Computed values

## SnGe₂ (space group P3m1)
rSCAN results
remark: doubtful: it includes the strain energy of another functional's geometry
formation energy from the elements: 0.1 eV atom⁻¹

## rutile GeO₂ (space group P4₂/mnm)
GGA-PBEsol results
average volume per atom: 9 Å³ per atom
measured: volume 9.22 Å³/atom (diffraction)

## Ge2SiN4 (space group Cc)
GGA-PBEsol results
remark: doubtful
hole conductivity effective mass (directional harmonic mean): 1.294 m₀

## Bi₂LuAlO₆ (space group P4/mmm), using the Bi₂ScAlO₆ cell parameters
GGA-PBEsol results
average DOS within approximately ±0.2 eV of the Fermi level: 0.147 states/eV per atom

## NbMoN₂ (space group Imm2)
LDA results
calculated VBM–CBM gap: 0.0 eV

## TiRuO4 (space group P-421m), -0.5% uniaxial strain along [001]
AM05 results
average DOS within approximately ±0.4 eV of the Fermi level: 0.523 states/eV per atom

## Ti₆Co₁₆Si₇ (space group Fm3̄m)
GGA-PBE results
lattice parameter a: 11.10 Å
measured: a = 11.232 Å (Th6Mn23 type (G phase))

## ordered HfGe₀.₅Si₀.₅O₄ (space group Pm)
GGA-PBEsol results
formation energy from the elements: -2.9 eV atom⁻¹

## ordered NiGe₀.₅Si₀.₅ (space group Pmc2₁)
MS2 results
remark: doubtful: it includes the strain energy of another functional's geometry
formation energy from the elements: -0.3 eV atom⁻¹

## Ga3ScO6 (space group R3), on the lattice of Ga3AlO6
MACE-MPA-0 (machine-learned potential) results
C44: 91.48 GPa
VRH Poisson's ratio: 0.347
longitudinal wave speed cL in a polycrystal: 8.049 km/s
polycrystalline shear wave velocity: 3.895 km/s
Debye temperature (elastic): 612.5 K

## ordered Ba₀.₅Sr₀.₅VO₃ (space group P6̄m2)
LDA results
average DOS within approximately ±0.2 eV of the Fermi level: 0.481 states/eV per atom
spin polarisation near the Fermi level: 77.12 %
max. atomic spin moment ms: 0.253 μ_B

## Ba₃In₂O₆ (space group I4/mmm)
GGA-PBE results
average volume per atom: 18 Å³ per atom
measured: volume 17.29 Å³/atom (diffraction)

## kotoite-type Mg₃B₂O₆, (010) in-plane biaxial strain of -4.5%, no out-of-plane cell relaxation
PET-OMat-S (machine-learned potential) results
ΔE vs. the undeformed cell: 46.35 meV per atom
mean biaxial stress (tension positive): -19.06 GPa

## RbKPtI₆ (space group F4̄3m), +1.5% axial strain along [111] at fixed cross-section
HSE06@PBE results
calculated VBM–CBM gap: 1.0 eV

## Hf₂PbSiO₈ (space group I4̄m2)
MACE-MPA-0 (machine-learned potential) results
wavenumber of the lowest-lying optical phonon at the Brillouin zone centre (negative if imaginary): -45.12 cm⁻¹

## InGaSeTe (space group Fmmm), +0.75% biaxial strain in the (001) plane
PET-MAD-S 1.6 (machine-learned potential) results
average volume per atom: 29 Å³ per atom

## GaAlS₃ (space group Imma)
r2SCAN+rVV10 results
average DOS within approximately ±0.2 eV of the Fermi level: 0.066 states/eV per atom

## NiFe (space group Pm3̄m)
PET-OMat-S (machine-learned potential) results
average volume per atom: 11 Å³ per atom
measured: NiFe (P4/mmm): volume 11.49 Å³/atom (diffraction)

## MoNbAl₄ (space group P2)
GGA-PBE results
lattice parameter a: 4.941 Å
b lattice parameter: 6.921 Å
lattice constant c: 8.535 Å
calculated density: 5.066 g/cm³
nearest-neighbor distance averaged over all atoms: 2.658 Å
lattice parameter β (conventional cell): 90.01 deg

## BaPbSn₂O₆ (space group Amm2)
r²SCAN results
average volume per atom: 14 Å³ per atom

## NaCl-type LiBr
PBE0 results
calculated VBM–CBM gap: 7.0 eV
measured: band gap 7.6 eV (rock salt, mostly low-temperature values)

## ordered Hf₀.₅Zr₀.₅SiO₄ (space group C222)
r²SCAN results
calculated Eg^dir: 4.110 eV

## SiAs2O7 (space group P63/m)
PBE+D3 results
formation energy from the elements: -1.5 eV atom⁻¹

## Ta₂Zr₂CN₃ (space group P4/mmm), at a pressure of 8 GPa
GGA-PBE results
average DOS within approximately ±0.2 eV of the Fermi level: 0.353 states/eV per atom

## LiSiNO (space group Pca21)
vdW-DF-C09 results
effective mass of electrons: 0.48 m₀

## Sn2CGe (space group R3m), +0.75% biaxial strain in the (0001) plane
LDA results
average volume per atom: 22 Å³ per atom

## AlAu (space group R3̄m)
GGA-PBE results
calculated density: 10.66 g/cm³
nearest-neighbor distance averaged over all atoms: 2.711 Å
lattice parameter a: 3.175 Å
lattice constant c: 11.98 Å
average nearest-neighbor distance at the 12-coordinate Au site: 2.943 Å
measured: AlAu (distorted MnP (B31) type, P21/m): density 11 g/cm³ (X-ray density, Guinier X-ray diffraction)

## ordered TiCl₁.₅Br₁.₅, two-dimensional crystal, isotropic in-plane strain of +1%
GGA-PBEsol results
net spin moment: 0.2 Bohr magnetons per atom

## Ba₃In₂O₅F₂ (space group I4/mmm)
SevenNet-l3i5 (machine-learned potential) results
formation energy from the elements: -2.5 eV atom⁻¹

## TiTe₂, two-dimensional crystal
MS2 results
remark: doubtful
work function: 4.9 eV

## Hf₃CN₂ (space group C2/m), ordered, space group C2/m, 39% unlike pairs
AM05 results
remark: doubtful: it includes the strain energy of another functional's geometry
formation energy from the elements: -1.7 eV atom⁻¹

## Li2Ag2Sn2Sb3As (space group Fmm2), -0.8% biaxial strain in the (100) plane
GGA-PBE results
longest Li bond length in the first coordination shell: 3.383 Å
out-of-plane strain normal to (100): 0.770 %